DFT results

Task: estimate the N12 result for Zn substituting for Ge in α-quartz GeO2 (P3121) (1 in 9) (remark: doubtful: it includes the strain energy of another functional's geometry).
Answer: substitution energy 5.7 eV

Task: estimate the r2SCAN result for a chlorine-for-sulfur substitution (Cl_S) in ordered Rb2S0.5Se0.5 (P4/mmm) (12.5% Cl-doped).
Answer: lattice constant a 5.618 Å, lattice constant c 7.947 Å, mean distance from the doped site to its 8 nearest neighbours 3.549 Å and change in volume per atom 1.401 %

As measured, undoped YVO3 (perovskite, Pnma) has a band gap of 1.7 eV (single crystal, RIXS at O K edge).
Task: estimate the r2SCAN result for a barium-for-yttrium substitution (Ba_Y) in perovskite YVO3 (Pnma) (25% Ba-doped).
Answer: calculated widest gap near the Fermi level 1.349 eV and calculated gap between filled and empty levels 0.000 eV

Q: What does HSE06 give for In2AlP2As (Cm)?
A: The calculated widest gap near the Fermi level is 1.742 eV and the calculated gap between filled and empty levels is 1.742 eV.

Task: estimate the LDA result for ordered TiSi0.5Ge1.5 (Pm) (remark: doubtful: the average over energy may be far from the value at the Fermi level itself, and can even change the other way).
Answer: density of states within about 0.4 eV of the Fermi level 0.364 states/eV per atom

Task: estimate the r2SCAN result for Rb2ZrBr3Cl3 (Fmm2).
Answer: volume 32 Å³ per atom

Q: What does PBEsol give for an antimony-for-iridium substitution (Sb_Ir) in Ca4IrO6 (R-3c) (1 in every 4 substituted)?
A: The net spin moment of the cell is 2 μB and the largest spin moment on one atom is 0.429 μB.

Q: What does PBEsol give for Hf2TaW3Sn2 (Cm)?
A: The mean distance from W to its 8 nearest neighbours is 2.821 Å and the mean distance from Ta to its 8 nearest neighbours is 2.831 Å.

Task: estimate the PBEsol result for MnZnGa4O8 (F-43m).
Answer: net moment 0.4 μB per atom

Task: estimate the r2SCAN+rVV10 result for Sc6MoAs2 (P-62m).
Answer: density of states within about 0.4 eV of the Fermi level 0.656 states/eV per atom

Q: What does HSE06 give for RuRh4Pt7 (P-3m1)?
A: The bulk modulus is 287 GPa.

Task: estimate the LDA result for ScSb3Se4S2 (Pm).
Answer: hole mass (harmonic mean over directions) 0.471 m_e